Computed values

Q: What does rev-vdW-DF2 give for VBiCl (P3m1)?
A: The magnetic moment is 0.4 μB/atom.

Task: estimate the r2SCAN result for LiCuFeF₄ (P4₁22).
Answer: magnetic moment 0.6 μB/atom

Task: estimate the r2SCAN result for FeCo₂Pd (C2/m).
Answer: magnetic moment 1.8 μB/atom

Q: What does PBE give for Y3Cr6Co7C2 (P6/mmm)?
A: The magnetic moment is 0.3 μB/atom.

Q: What does PBEsol give for ferberite (iron tungstate) (P2/c) (shear strain of +2.25% between the [100] and [010] directions)?
A: The magnetic moment is 0.7 μB/atom.

Q: What does HSE06 give for Na₃LiFe₄O₈ (P1)?
A: The magnetic moment is 0.0 μB/atom.

Task: estimate the WC result for CuPtMn₂ (F4̄3m) (remark: not the ground state).
Answer: magnetic moment 1.8 μB/atom

Experiment gives unstrained Li2CoCl4 (Cmmm) a saturation moment per atom of 0.34 μB (powder, in a saturating field, 2.5 K, SQUID magnetisation at 70 kOe).
Task: estimate the PBEsol result for Li₂CoCl₄ (Cmmm) (+1.6% strain along the [100] axis, no transverse cell relaxation).
Answer: magnetic moment 0.4 μB/atom

Q: What does LDA give for DyY (P6̄m2)?
A: The magnetic moment is 2.3 μB/atom.

Q: What does PBEsol give for MnFePtNi₉ (Amm2)?
A: The magnetic moment is 1.0 μB/atom.

Q: What does PBE give for YFe6Ge6 (Cmcm)?
A: The magnetic moment is 0.9 μB/atom.

Q: What does SCAN give for MgCoO₂ (P4/mmm)?
A: The magnetic moment is 0.3 μB/atom.

Q: What does r2SCAN give for lepidocrocite (HFeO₂) (Cmcm) (remark: not the ground state)?
A: The magnetic moment is 1.2 μB/atom.

Q: What does LDA give for CoFePt₂Ni₄ (Pmmm) (+0.8% isotropic strain within the (001) plane)?
A: The magnetic moment is 0.9 μB/atom.

Task: estimate the PBEsol result for Fe2S3O12 (R-3).
Answer: magnetic moment 0.6 μB/atom

Task: estimate the optB86b-vdW result for an ultrathin sheet of Sn₂WCrS₈ (both in-plane lattice constants changed by +4.5%).
Answer: magnetic moment 0.1 μB/atom

Q: What does PBEsol give for FeCo₃ (Pmmm) (+2% uniaxial deformation along [010])?
A: The magnetic moment is 1.8 μB/atom.

Q: What does r2SCAN give for MnRuSn₄ (I422)?
A: The magnetic moment is 0.6 μB/atom.

Q: What does PBE give for YCo2Pb2 (I4/mmm)?
A: The magnetic moment is 0.3 μB/atom.

As measured, Co0.5Mn0.5B (alloy, Pnma) has a saturation moment per atom of 0.4245 μB (VSM).
Task: estimate the SCAN result for MnCoB₂ (P2₁/m).
Answer: magnetic moment 0.6 μB/atom

Q: What does PBE give for Cr₂Al₅Sn (C2/m)?
A: The magnetic moment is 0.0 μB/atom.

Task: estimate the PBEsol result for A-type neodymium(III) oxide (+1% isotropic strain within the (0001) plane).
Answer: magnetic moment 1.2 μB/atom

Task: estimate the HSEsol result for CdMnSSe (Cm) (+2.4% shear strain between [010] and [001]).
Answer: magnetic moment 0.0 μB/atom

Q: What does PBE give for CoB₁₂C₂ (R3̄m)?
A: The magnetic moment is 0.1 μB/atom.

Task: estimate the LAK result for LaMnCo (Imma).
Answer: magnetic moment 1.2 μB/atom

Q: What does PBE+U give for Co₃Sb₄O₆F₆ (I4̄3m)?
A: The magnetic moment is 0.2 μB/atom.

Task: estimate the rSCAN result for Fe5CoNi2B8 (Pm).
Answer: magnetic moment 0.6 μB/atom

Task: estimate the HSE03 result for Co₂TaO₄ (Imma).
Answer: magnetic moment 0.7 μB/atom

Task: estimate the r2SCAN result for B2 CoAl (Pm-3m) (on the lattice of CoFe).
Answer: magnetic moment 0.1 μB/atom

Task: estimate the PBEsol result for Ti₃WCo₈ (R3m).
Answer: magnetic moment 0.0 μB/atom

Q: What does PBEsol give for Suzuki-type Li₆CoCl₈?
A: The magnetic moment is 0.2 μB/atom.

Task: estimate the r2SCAN result for CrNiFe₄O₈ (Imm2).
Answer: magnetic moment 1.0 μB/atom